Computed values

Task: estimate the r²SCAN result for KAuCdSe2 (space group #13).
Answer: transverse sound velocity vt of the polycrystalline aggregate 1.178 km/s and Debye characteristic temperature from elastic data 128.3 K

Task: estimate the GGA-PBEsol result for Co7Ni2 (space group #162).
Answer: transverse sound velocity vt of the polycrystalline aggregate 3.563 km/s and Debye characteristic temperature from elastic data 542.0 K

Task: estimate the MACE-MPA-0 (machine-learned potential) result for SrCaBi6 (space group #65) (ordered variant in Cmmm).
Answer: transverse sound velocity vt of the polycrystalline aggregate 1.057 km/s and Debye characteristic temperature from elastic data 111.9 K

Task: estimate the PET-OMat-S (machine-learned potential) result for Au2Sn3Pb (space group #132).
Answer: transverse sound velocity vt of the polycrystalline aggregate 0.650 km/s and Debye characteristic temperature from elastic data 73.64 K

Q: What does r²SCAN give for Y2CoPt3Si4 (space group P-4m2)?
A: The transverse sound velocity vt of the polycrystalline aggregate is 2.621 km/s and the Debye characteristic temperature from elastic data is 342.4 K.

Q: What does r²SCAN give for BaMg2Hg3O6 (space group #12)?
A: The transverse sound velocity vt of the polycrystalline aggregate is 1.853 km/s and the Debye characteristic temperature from elastic data is 246.1 K.

Task: estimate the PET-OMAD-S (machine-learned potential) result for HfTiAsSb (space group #156) (ordered, space group P3m1, 38% unlike pairs).
Answer: transverse sound velocity vt of the polycrystalline aggregate 2.473 km/s and Debye characteristic temperature from elastic data 303.0 K

Task: estimate the r²SCAN result for Al5Ga3P4As4 (space group #8).
Answer: transverse sound velocity vt of the polycrystalline aggregate 3.595 km/s and Debye characteristic temperature from elastic data 422.6 K

Q: What does r²SCAN give for SrGeF (space group #166)?
A: The transverse sound velocity vt of the polycrystalline aggregate is 2.844 km/s and the Debye characteristic temperature from elastic data is 341.0 K.

Task: estimate the MACE-MPA-0 (machine-learned potential) result for BaCuTeO6 (space group P-31c).
Answer: transverse sound velocity vt of the polycrystalline aggregate 2.476 km/s and Debye characteristic temperature from elastic data 332.4 K

Task: estimate the GGA-PBEsol result for Sr4CoAg3 (space group #166) (remark: not the ground state).
Answer: transverse sound velocity vt of the polycrystalline aggregate 1.716 km/s and Debye characteristic temperature from elastic data 190.3 K

Task: estimate the MACE-MPA-0 (machine-learned potential) result for silver indium telluride (AgInTe2) (space group #38).
Answer: transverse sound velocity vt of the polycrystalline aggregate 1.170 km/s and Debye characteristic temperature from elastic data 120.2 K
Experimentally, AgInTe2 (chalcopyrite, I-42d) has a Debye temperature of 156 K (calorimetric, 0 K value, low-temperature specific heat). Experimentally, AgInTe2 (diamond-like, I-42d) has a transverse speed of sound of 1.516 km/s (ceramic, ultrasonic resonance interference).

Q: What does r²SCAN give for HgBe3S3Se (space group #25)?
A: The transverse sound velocity vt of the polycrystalline aggregate is 3.012 km/s and the Debye characteristic temperature from elastic data is 383.7 K.

Q: What does GGA-PBEsol give for MnRu5Ga4 (space group #123) (lattice fixed to that of MnCo5Ga4)?
A: The transverse sound velocity vt of the polycrystalline aggregate is 3.782 km/s and the Debye characteristic temperature from elastic data is 560.7 K.

Task: estimate the PET-OMat-S (machine-learned potential) result for TaCoNiGa (space group P-42m).
Answer: transverse sound velocity vt of the polycrystalline aggregate 1.942 km/s and Debye characteristic temperature from elastic data 276.4 K

Task: estimate the r²SCAN result for Mg2Cd2Se3Te (space group C2).
Answer: transverse sound velocity vt of the polycrystalline aggregate 1.861 km/s and Debye characteristic temperature from elastic data 202.6 K